Simulation summary

1. AlMn2B2 MAB phase: DFT-LDA density of states within about 0.2 eV of the Fermi level 0.640 states/eV per atom, spin polarisation near the Fermi level 19.65 %, largest spin moment on one atom 0.339 μB [expt.: ordered moment 0.71 μB (for Mn, 1.6 K, neutron powder diffraction)]